Calculated properties

HfSn<sub>3</sub>O<sub>8</sub> in C2/m, No. 12 / GGA-PBE / volumetric mass density: 7.272 g cm⁻³ / average nearest-neighbor distance: 2.085 Å / length of lattice vector a: 9.665 Å / unit-cell parameter b: 6.477 Å / unit-cell edge length c: 4.834 Å / β (conventional cell): 90.17 deg
BiGaS<sub>3</sub> in R3c, No. 161, under 0.5 GPa pressure / GGA-PBEsol / V/N: 22 Å^3/atom
Pt<sub>3</sub>NiTi<sub>2</sub>Si<sub>2</sub> in Pm, No. 6 / GGA-PBEsol / mean density of states in a window of roughly ±0.2 eV centred on E<sub>F</sub>: 0.679 states/eV per atom
NdCoNi<sub>2</sub>B<sub>4</sub> in Pm, No. 6 / SevenNet-l3i5 (machine-learned potential) / formation energy from the elements: -0.3 eV atom⁻¹
HfZrCu in I4mm, No. 107 / WC (remark: doubtful: it includes the strain energy of another functional's geometry) / formation energy from the elements: -0.2 eV atom⁻¹
RhCo in P-6m2 / r²SCAN (remark: doubtful: it includes the strain energy of another functional's geometry) / relative energy E<sub>rel</sub> (reference: P63/mmc ordering): 21.65 meV/atom
InTeI in P21/c / PET-OMAD-S (machine-learned potential) (remark: doubtful: it includes the strain energy of another functional's geometry) / formation energy from the elements: -0.5 eV atom⁻¹
ordered W<sub>0.5</sub>Mo<sub>0.5</sub>S<sub>2</sub>, atomically thin sheet / MS2 / CBM depth below vacuum: 4.3 eV
Ba<sub>2</sub>PtAuAs<sub>2</sub> in P-6m2, No. 187, +0.75% isotropic strain within the (11-20) plane / GGA-PBEsol / mean density of states in a window of roughly ±0.2 eV centred on E<sub>F</sub>: 0.355 states/eV per atom
In<sub>3</sub>As<sub>2</sub>Sb in P3m1, No. 156 / GGA-PBEsol / length of lattice vector a: 4.399 Å / unit-cell edge length c: 21.71 Å / volumetric mass density: 5.621 g cm⁻³ / average nearest-neighbor distance: 2.679 Å / minimum first-shell coordination distance d<sub>min</sub> of As: 2.632 Å / longest As bond length in the first coordination shell: 2.673 Å
PbCd<sub>2</sub>SeTe<sub>2</sub> in Cm, No. 8 / SevenNet-0 (machine-learned potential) / formation energy from the elements: -0.5 eV atom⁻¹
LiRuGa<sub>2</sub> in Fm-3m, No. 225 / GGA-PBEsol / length of lattice vector a: 5.996 Å / volumetric mass density: 7.624 g cm⁻³ / average nearest-neighbor distance: 2.596 Å [measured: a = 6.077 Å (diffraction)]